DFT results

With DFT-HSE06, we obtain for SrAgTeF (space group P4/nmm) a magnetization M of 0.0 μB/atom. Calculations on AgFeS2 (space group Pmc21) with r2SCAN+rVV10 yield a calculated bandgap of 0.8 eV. In the lab, AgFeS2 (I-42d) shows a band gap of 0.88 eV (nanostructure, optical measurements on nanowire ensembles). Calculations on FeSbTe (space group P21/c) with DFT-r2SCAN yield a maximum on-site magnetic moment of 1.51 Bohr magnetons, a μ0M of 0.00 T, an unsigned degree of spin polarisation at EF of 0.0 % and a lowest energy among non-FM spin configurations, referenced to FM of -108 meV per magnetic atom. With r2SCAN+U, we obtain for Na2CrMoO4 (space group R-3m) a magnetization M of 0.0 μB/atom.